First-principles data

Crystal, Symmetry, Case, Functional, Remark, Result, lab value
hexagonal CdZnSSe, P6̄m2, -, HISS+SOC, -, calculated bandgap 1.4 eV, "Cd0.5Zn0.5S0.5Se0.5 (wurtzite, P63mc): band gap = 2.43 eV (film, 300 K, optical transmission)"
tetragonal intermetallic MoPt₃, I4/mmm, -, PBEsol, -, ΔE_f -0.3 eV per atom, -
In2S, P-3m1, -, MACE-MPA-0 (machine-learned potential), -, mean atomic volume 27 Å3/atom, -
hexagonal Ti₆Ge₂Si, P6̄2m, -, PBEsol, -, average DOS within approximately ±0.2 eV of the Fermi level 0.549 states/eV per atom; G_Hill 82.57 GPa; E_Hill 208.1 GPa; second-order elastic constant C11 264.2 GPa; second-order elastic constant C12 90.57 GPa; second-order elastic constant C13 102.0 GPa, -
rhombohedral In₂Ga₃P₂Sb₃, R3m, -, PET-OMAD-S (machine-learned potential), -, G_Hill 25.03 GPa; E_Hill 64.76 GPa; second-order elastic constant C11 87.46 GPa; second-order elastic constant C12 34.51 GPa; second-order elastic constant C13 30.51 GPa; second-order elastic constant C33 105.8 GPa, -
hexagonal intermetallic Mg₃Rh₂PtIn₃, P6̄2m, -, HSE06, -, wavenumber of the lowest-lying optical phonon at the Brillouin zone centre (negative if imaginary) 78.86 1/cm, -
trigonal CrSeTe, P3m1, -, rVV10, -, average DOS within approximately ±0.2 eV of the Fermi level 0.553 states/eV per atom; mean carrier speed at the Fermi energy 4.245 10⁵ m/s; spin polarization P close to the Fermi level 52.62 %; highest spin moment of any atom 2.609 μ_B, -
rhombohedral ZnSe (zinc selenide), R3m, -1% biaxial strain in the (0001) plane, PBEsol, without LO-TO splitting, ω_max(Γ) 238 1/cm, "unstrained ZnSe (zinc blende, F-43m): highest zone-centre phonon = 205 cm⁻¹ (powder, 300 K, Raman scattering)"